Calculated properties

| Formula | Space group | System | Theory | Remark | Result | observed |
|---|---|---|---|---|---|---|
| Ba2SrS3 | P-3m1 | - | DFT-HSE06 | - | calculated band gap 3.20 eV | - |
| trigonal PbGe6Si | P3m1 | - | DFT-HSE06 | - | calculated band gap 0.00 eV | - |
| trigonal ZnI2 | P-3m1 | cell parameters taken from ZnAt2 | DD-r2SCANH | - | calculated smallest direct gap 4.057 eV | unstrained ZnI2 (I41/acd): band gap 4.75 eV |
| orthorhombic RuIrO4 | Cmmm | (1+1) SL | r2SCAN+D3(BJ) | - | volume 10.4 Å³ per atom | - |
| AgPtCu | P4/nmm | - | MACE-MPA-0 (machine-learned potential) | - | energy of formation -0.06 eV per atom | - |
| Zr2Al | I4/mcm | +4.5% uniaxial strain along [100], other dimensions held | DFT-PBEsol | - | density of states within about 0.2 eV of the Fermi level 1.182 states/eV per atom; energy relative to the unstrained cell 17.79 meV/atom; uniaxial stress, positive in tension 6.111 GPa | - |
| hexagonal AlTaTiC | P-6m2 | - | DFT-r2SCAN | - | volume 14.0 Å³ per atom | - |
| orthorhombic Zn3CdSeTeS2 | Pmm2 | - | DFT (LDA) | - | mean electron mass 0.11 electron masses | - |
| orthorhombic AgLuSrS3 | Cmcm | - | DFT-r2SCAN | - | static permittivity 18.5 | - |
| orthorhombic RuTa3 | Cmcm | - | DFT-r2SCAN | - | electron-phonon coupling constant λ 0.287; electrons' mean free path at 300 K 11.58 nm | - |
| tetragonal WTiHfN3 | I4mm | - | SG4 | - | energy of formation -1.23 eV per atom | - |
| TiNbCo4Al2 | Pmm2 | - | DFT (LDA) | doubtful: the average over energy may be far from the value at the Fermi level itself, and can even change the other way | density of states within about 0.2 eV of the Fermi level 0.987 states/eV per atom | - |
| hexagonal AlTaZrC | P6_3mc | - | DFT-HSE06 | - | calculated band gap 0.00 eV | - |
| orthorhombic MnTe | Cmc2_1 | under uniaxial strain of +2.4% in the [100] direction | MACE-MPA-0 (machine-learned potential) | - | volume 33.5 Å³ per atom | unstrained MnTe (P63/mmc): volume 25.20 Å³/atom (diffraction) |
| monoclinic ZnSbO2I | P2_1/m | - | DFT-HSE06 | doubtful: it relaxed to a cell whose proportions differ from the given one's by over 8% | energy of formation -1.16 eV per atom | - |
| monoclinic WCaO4 | P2/c | biaxially strained by +1.6% in the (100) plane | DFT-PBEsol | - | volume 12.9 Å³ per atom | unstrained WCaO4 (I41/a): volume 13.02 Å³/atom (298 K, diffraction) |
| tetragonal TaIrO4 | I4_1md | - | DFT-HSE06 | - | volume 11.3 Å³ per atom | - |
| AlB2N3 | I-4m2 | - | PET-OMat-S (machine-learned potential) | - | volume 7.4 Å³ per atom | - |
| monoclinic BiSbTe3 | P2/m | pressurized to 1 GPa | rVV10 | - | volume 34.3 Å³ per atom | - |
| CsRbTe | P4/nmm | - | DFT-PBEsol | - | energy of formation -1.01 eV per atom | - |
| monoclinic NbScO4 | C2/m | - | LAK | doubtful: it includes the strain energy of another functional's geometry | energy of formation -3.45 eV per atom | - |
| cubic Ni3Au | Pm-3m | - | DFT-HSE06 | without LO-TO splitting | top optical phonon 255 cm⁻¹ | - |
| orthorhombic HgP2 | Pna2_1 | under uniaxial strain of -1.5% in the [001] direction | PET-OMat-S (machine-learned potential) | - | volume 23.7 Å³ per atom | - |
| tetragonal CdZn3Au2Pd6 | I4mm | - | r2SCAN+rVV10 | - | calculated band gap 0.00 eV | - |